## NiIn2 (Fm-3m), on the lattice of PdIn2
r2SCAN results
net magnetization: 0.0 μB/atom

## orthorhombic SiSe2 (Ibam)
PET-MAD-S 1.6 (machine-learned potential) results
remark: without LO-TO splitting
ω_max(Γ): 486 cm-1
expt.: SiSe2 (bulk chain structure of edge-sharing tetrahedra, Ibam): highest zone-centre phonon = 515 cm⁻¹ (Raman)

## MnAl (Cmcm)
r2SCAN results
net magnetization: 1.6 μB/atom

## antiperovskite Sr3PbO (Pm-3m), +2% (110) biaxial strain
PET-OMAD-S (machine-learned potential) results
volume: 28 Å³ per atom
expt.: unstrained Sr3PbO (Pm-3m): volume = 27.32 Å³/atom (diffraction)